crystal; symmetry; system; functional; remark; result; lab value
ZrTiGe2O8; I-4, no. 82; -; B1WC; -; calculated band gap 4.17 eV; -
PdAlSb; F-43m, no. 216; lattice fixed to that of NiAlSb; optPBE-vdW; -; "density of states within about 0.2 eV of the Fermi level 0.255 states/eV per atom; mean Fermi velocity 8.294 10⁵ m/s"; -
2H-NbSe2; P63/mmc; +1.5% biaxial strain in the (0001) plane; r2SCAN+D3(BJ); -; "lattice constant a 3.510 Å; lattice constant c 12.81 Å; density 6.094 g/cm³; mean distance to the nearest neighbour 2.610 Å; shortest distance from Se to its first shell of neighbours 2.610 Å; longest distance from Se to its first shell of neighbours 2.610 Å"; "unstrained NbSe2 (2H (C27), P63/mmc): a = 3.44 Å; unstrained NbSe2 (P63/mmc): density = 6.3 g/cm³"
V2Ni; Fmmm, no. 69; -; HISS; -; volume 11.8 Å³/atom; -
FePdPt2; P4/mmm; +1.5% uniaxial strain along [110], other dimensions held; N12; -; magnetic moment 1.05 μB/atom; -
ordered Ta0.5Nb0.5Ni; P4/mmm, no. 123; -; MS0; doubtful; mean Fermi velocity 4.266 10⁵ m/s; -
CuAu2NiIn; P3m1, no. 156; -; DFT (PBEsol); -; "density 12.33 g/cm³; mean distance to the nearest neighbour 2.568 Å; lattice constant a 4.260 Å; lattice constant c 5.409 Å; mean distance from the Ni site to its 8 nearest neighbours 2.764 Å"; -
Rh4As4SeS3; Cm, no. 8; -; DFT (r2SCAN); -; "highest zone-centre vibration of the computed cell 358.8 cm⁻¹; energy of mixing from RhAsS and RhAsSe in the Pmn21 structure 7.606 meV/atom"; -
ZrPt3S8; P-3m1, no. 164; -; DFT (r2SCAN); -; calculated band gap 0.98 eV; -
Rh5Au4; I4/mmm, no. 139; -; BEEF-vdW; -; volume 16.2 Å³/atom; -
VAg4; C2/m; -; hybrid DFT (HSE06); -; "density of states within about 0.4 eV of the Fermi level 0.276 states/eV per atom; largest spin moment on one atom 2.765 μB"; -
Cd2MgZn3Te6; P1, no. 1; -; DFT (PBEsol); doubtful; "mean electronic relative permittivity 8.357; long-wavelength refractive index (mean over directions) 2.891"; -
ZnSnBr6; R-3, no. 148; -; DFT-LDA; -; calculated smallest direct gap 0.794 eV; -
Zr3N2; R3m, no. 160; -; DFT (PBEsol); doubtful: the cell is unstable against strain in DFT; "elastic constant C11 332.3 GPa; elastic constant C12 93.24 GPa; elastic constant C13 122.5 GPa; elastic constant C33 340.4 GPa; elastic constant C44 -14.21 GPa"; -
Ba2Ga2O5; C2/m; -; DFT (PBEsol); -; formation energy -2.30 eV/atom; -
MgYNO; P4/mmm; -; DFT (PBEsol); without LO-TO splitting; highest zone-center phonon 519 cm-1; -
RhNiMg2; P4/mmm, no. 123; -; DFT (r2SCAN); -; lowest optical phonon at the zone centre (negative if imaginary) 97.37 cm⁻¹; -
Sr2PdAgN; P4/mmm, no. 123; -; PET-OMAD-S (machine-learned potential); -; lowest optical phonon at the zone centre (negative if imaginary) 53.52 cm⁻¹; -
Nb3Cu2AuZn6; Cmmm, no. 65; -; hybrid DFT (HSE06); -; calculated band gap 0.00 eV; -
Tl3BiSe4; I4/mmm, no. 139; -; DFT-LDA; -; bulk modulus 54 GPa; -
CsCl-type CoSi; Pm-3m, no. 221; -; hybrid DFT (HSE06); -; magnetic moment 0.48 μB/atom; -
ZrSn2S4Se2; P3m1, no. 156; external pressure of 1 GPa; r2SCAN+D3(BJ); -; "lattice constant a 3.696 Å; lattice constant c 17.59 Å; density 4.906 g/cm³; mean distance to the nearest neighbour 2.593 Å; shortest distance from Zr to its first shell of neighbours 2.550 Å; longest distance from Zr to its first shell of neighbours 2.683 Å"; -
Ag8SF6; R-3, no. 148; -; SG4; -; formation energy -0.71 eV/atom; -
ZrOHI; R-3m, no. 166; -; r2SCAN+rVV10; -; electron effective mass 1.15 m_e; -
In2GaAs3; Imm2, no. 44; -; hybrid DFT (HSE06); -; calculated smallest direct gap 0.562 eV; -
MoPtCu; P-6m2; -; hybrid DFT (HSE06); -; lowest optical phonon at the zone centre (negative if imaginary) 63.77 cm⁻¹; -
HfTiNbZn; P4mm, no. 99; -; hybrid DFT (HSE06); -; lowest optical phonon at the zone centre (negative if imaginary) 115.2 cm⁻¹; -
MgTe; P4_2/mnm, no. 136; external pressure of 0.5 GPa; optB88-vdW; -; volume 35.9 Å³/atom; MgTe (P63mc) at ambient pressure: volume = 32.42 Å³/atom (diffraction)
CdZn3TeSSe2; Amm2, no. 38; -; DFT (PBEsol); -; "transverse speed of sound in a polycrystal 2.045 km/s; elastic Debye temperature 235.6 K"; -
NiAs-type TiS; -; biaxial ε_∥ = -1.6%, (10-10) plane; DFT (r2SCAN); -; volume 14.6 Å³/atom; unstrained TiS (P63/mmc): volume = 15.18 Å³/atom (diffraction)
Ge3STe5; P3m1, no. 156; lattice fixed to that of Zr3STe5; r2SCAN+rVV10; -; density of states within about 0.2 eV of the Fermi level 0.562 states/eV per atom; -
AgGaSnS4; I-4, no. 82; -; WC; -; calculated smallest direct gap 1.438 eV; -